DFT results

hexagonal Fe1 Mo3 Zr2 (space group No. 194) by r2SCAN → volume 17 Å³/atom
orthorhombic Rb2SnO3 (rubidium stannate) (space group No. 63) by r2SCANh → volume 19 Å³/atom
Ba2FeO4 (space group P21/c) by r2SCAN+U → volume 17 Å³/atom
cubic GeO2 (germanium dioxide) (space group No. 199) by PBE → volume 22 Å³/atom [lab value: GeO2 (P42/mnm): volume = 9.22 Å³/atom (diffraction)]
rhombohedral Al3 Dy1 Ge3 (space group No. 146) by r2SCAN → volume 23 Å³/atom
parkerite-type Ni3Bi2Se2 by r2SCAN → volume 20 Å³/atom [lab value: volume = 19.37 Å³/atom (diffraction)]
monoclinic Co9 H1 (space group No. 12) by r2SCAN → volume 10 Å³/atom
cubic Mg1 Ni2 Ti1 (space group No. 225) by r2SCAN → volume 13 Å³/atom
orthorhombic Hf1 Nb4 P1 Ti2 (space group No. 63) by r2SCAN → volume 17 Å³/atom
rhombohedral Eu1 Na1 O2 (space group No. 166) by r2SCAN → volume 14 Å³/atom
tetragonal Ba1 La1 O6 Ti2 (space group No. 123) by PBE → volume 13 Å³/atom
triclinic F3 Fe1 Li1 (space group No. 1) by r2SCAN → volume 11 Å³/atom
Hf9Re3PtSi (space group P63/mmc) by r2SCAN → volume 19 Å³/atom
orthorhombic Ac1 F6 Y1 (space group No. 31) by r2SCAN+rVV10 → volume 14 Å³/atom
cubic Ba2 O6 U1 Y1 (space group No. 225) by r2SCAN → volume 17 Å³/atom
monoclinic ReCl4 (rhenium tetrachloride) (space group No. 5) by r2SCAN+rVV10 → volume 25 Å³/atom
monoclinic Na2 O6 Os1 Ta1 (space group No. 12) by r2SCAN+rVV10 → volume 11 Å³/atom
trigonal HfSe2 (hafnium diselenide) (space group No. 164) by PBE → volume 29 Å³/atom
monoclinic Mn4 Na1 O8 (space group No. 12) by r2SCAN+U → volume 13 Å³/atom
hexagonal Au1 Ge1 Y1 (space group No. 186) by PBEsol → volume 20 Å³/atom [lab value: volume = 20.52 Å³/atom (diffraction)]
orthorhombic Ba2 N1 O3 Ta1 (space group No. 63), ISPIN = 1 by PBE → volume 17 Å³/atom
orthorhombic Hf2 Mg1 O5 (space group No. 63) by PBE → volume 14 Å³/atom
cubic Ca3 Eu1 O4 (space group No. 221) by r2SCAN → volume 14 Å³/atom
orthorhombic B1 Rh1 Ta1 (space group No. 62) by PBE → volume 12 Å³/atom
hexagonal C2 Cu1 Rb1 (space group No. 194) by HSE06 → volume 31 Å³/atom [lab value: C2 Cu1 Rb1 (P4/mmm): volume = 24.47 Å³/atom (diffraction)]
tetragonal ZnFe2O4 (zinc ferrite) (space group No. 122) by r2SCAN+U → volume 12 Å³/atom [lab value: ZnFe2O4 (Fd-3m): volume = 10.74 Å³/atom (diffraction)]
LiCaGaN2 (space group P21/c) by r2SCAN → volume 12 Å³/atom
orthorhombic Cu1 F7 Mg1 Na2 (space group No. 74) by r2SCAN → volume 12 Å³/atom
calcite-type vanadium borate by PBE → volume 9 Å³/atom [lab value: volume = 8.64 Å³/atom (diffraction)]
rhombohedral B1 Gd1 N2 (space group No. 166) by PBE → volume 15 Å³/atom
orthorhombic Ba1 Cu1 Nd1 S3 (space group No. 63) by PBE → volume 25 Å³/atom
tetragonal Al3 Au1 La1 (space group No. 107) by r2SCAN → volume 21 Å³/atom